Calculated properties

formula  space group  system  method  remark  result  expt.
perovskite thallium manganese fluoride  -  -  GGA-PBEsol  -  average volume per atom 14.9 Å3/atom  -
Ga2B3N4P  Imm2  on the lattice of Al2B3N4P  GGA-PBEsol  -  hole effective mass (harmonic mean over directions) 0.372 m_e  -
trigonal N₃Sc₂Y  P3̄m1, No. 164  +2% uniaxial strain along [0001]  GGA-PBE  -  mean ε_trans -0.352 %  -
Zr2TiGeO8  Cm  -1.2% biaxial strain in the (010) plane  DFT-LDA  doubtful  hole effective mass (harmonic mean over directions) 2.891 m_e  -
cubic AlCu  Pm3̄m, No. 221  -  CHGNet 0.3.0 (machine-learned potential)  -  average volume per atom 13.3 Å3/atom  AlCu (C2/m): volume 14.03 Å³/atom (diffraction)
rosiaite-type lead metaantimonate  -  at 1.5 GPa  HSE06@PBE  -  calculated lowest direct bandgap 3.502 eV  -
orthorhombic AgLuMnO₄  Pbcm, No. 57  -  PBE+U  -  net magnetic moment μ 0.43 Bohr magnetons per atom  -
hexagonal tungsten carbide  -  -  BLYP  -  lowest zone-center optical phonon frequency (negative if imaginary) 508.9 1/cm  -
monoclinic ordered Sn₀.₇₅Ge₀.₂₅O₂  C2/m, No. 12  -2.4% uniaxial strain along [010]  GGA-PBEsol  -  hole effective mass (harmonic mean over directions) 1.442 m_e; E_strain 7.080 meV atom⁻¹; axial stress under uniaxial loading (tensile positive) -8.180 GPa  -
tetragonal CoIn₂Ni  P4/mmm, No. 123  -  WC  -  mean density of states in a window of roughly ±0.2 eV centred on EF 0.551 states/eV per atom; mean Fermi velocity ⟨vF⟩ 4.671 10⁵ m/s; DOS spin polarization near EF -3.39 %; maximum local spin moment 0.572 μB  -
trigonal Co₅MnNi₄  P3m1, No. 156  +3% uniaxial strain along [1-100]  GGA-PBEsol  -  lattice parameter along the a axis 2.500 Å; c-axis lattice parameter 19.73 Å; D_calc 9.271 g/cc; mean nearest-neighbour (NN) spacing 2.415 Å; minimum distance from Co to its nearest neighbors 2.371 Å; d_max from Co to its first coordination shell 2.500 Å  -
MgCdHg3ZnTe6  P1  -  PET-OMAD-S (machine-learned potential)  -  average volume per atom 33.1 Å3/atom  -
cubic rhenium trioxide  Pm3̄m, No. 221  +1% biaxial strain in the (110) plane  WC  -  average volume per atom 13.5 Å3/atom  unstrained ReO3 (Pm-3m): volume 13.02 Å³/atom (diffraction)
orthorhombic ordered InP₀.₂₅Sb₀.₇₅  Pmm2, No. 25  -  PET-MAD-S 1.6 (machine-learned potential)  without LO-TO splitting  maximum zone-center phonon frequency (no LO-TO splitting) 289 1/cm  -
rhombohedral ordered MgSn₀.₅Si₀.₅O₃  R3, No. 146  +3% biaxial strain in the (0001) plane, other dimensions held  PBEsol+D3(BJ)  -  E_strain 25.79 meV atom⁻¹; half-trace of the in-plane stress tensor (compression negative) 13.26 GPa  -
tetragonal F₄KNaNi  I4mm, No. 107  -1.2% biaxial strain in the (001) plane  GGA-PBEsol  -  lattice parameter along the a axis 3.909 Å; c-axis lattice parameter 12.46 Å; D_calc 3.433 g/cc; mean nearest-neighbour (NN) spacing 2.106 Å; minimum distance from Na to its nearest neighbors 2.419 Å; d_max from Na to its first coordination shell 2.771 Å  -
orthorhombic ordered ZrNCl₀.₅Br₀.₅  Pmm2, No. 25  -  PBE+D3(BJ)  -  lowest zone-center optical phonon frequency (negative if imaginary) 55.71 1/cm  -
orthorhombic ordered Co₂Si₀.₂₅Ge₀.₇₅  Imm2, No. 44  at 8 GPa  MACE-MPA-0 (machine-learned potential)  -  average volume per atom 11.1 Å3/atom  -
SrAl2HfO6  I-42m  on the lattice of BaAl2HfO6  r²SCAN  -  mean nearest-neighbour (NN) spacing 2.010 Å; ⟨dNN⟩ (Sr site, 12-fold coordination) 2.701 Å  -
bcc tantalum metal  -  -  optB88-vdW  -  mean density of states in a window of roughly ±0.2 eV centred on EF 1.386 states/eV per atom; mean Fermi velocity ⟨vF⟩ 5.854 10⁵ m/s  -
orthorhombic Cs₂Pt₃S₂Se₂  Fmm2, No. 42  -  GGA-PBEsol  -  lattice parameter along the a axis 6.510 Å; b 11.10 Å; c-axis lattice parameter 13.71 Å; D_calc 7.198 g/cc; mean nearest-neighbour (NN) spacing 2.677 Å; minimum distance from Pt to its nearest neighbors 2.341 Å  -
cubic BiCaCrSe₆Sr  F4̄3m, No. 216  -  SevenNet-l3i5 (machine-learned potential)  -  ΔEf -0.65 eV per atom  -
SnSSe  P3m1  P3m1 order with 20% unlike pairs  LDA (VWN)  -  calculated band-gap energy 0.38 eV  SnSSe (alloy, P-3m1): band gap 1.59 eV (nanostructure, diffuse reflectance)
orthorhombic PdPtSi₂  Pmn2₁, No. 31  -1% biaxial strain in the (001) plane  SevenNet-0 (machine-learned potential)  -  average volume per atom 15.1 Å3/atom  -
perovskite yttrium chromite  -  -  GGA-PBE  not the ground state  maximum local spin moment 2.929 μB  ordered moment 2.45 μB (for Cr, at 12 K, by neutron diffraction, on a powder)
β′-ZnAg  Pm-3m  -  GGA-PBE  -  average volume per atom 16.1 Å3/atom  volume 15.72 Å³/atom (diffraction)
cinnabar-type mercuric telluride  -  -  HSE  -  calculated band-gap energy 0.80 eV  HgTe (F-43m): band gap 0.0 eV (300 K)
cubic AlCMn₃  Pm3̄m, No. 221  at 10 GPa  DFT-LDA  -  calculated band-gap energy 0.00 eV  -
ordered Sb₂Se₀.₅Te₂.₅  -  free-standing 2D crystal, +2% biaxial strain in its plane  PBEsol+SOC  -  electron affinity 4.99 eV  -
cubic ordered Ta₀.₅Nb₀.₅W  F4̄3m, No. 216  -  r²SCAN  -  lowest zone-center optical phonon frequency (negative if imaginary) 160.4 1/cm  -
Hf3TiN4  Pm-3m  -  GGA-PBEsol  -  average volume per atom 10.9 Å3/atom  -
rock-salt CsF  Fm-3m  -  r²SCAN  -  calculated band-gap energy 6.10 eV  band gap 9.8 eV (NaCl structure)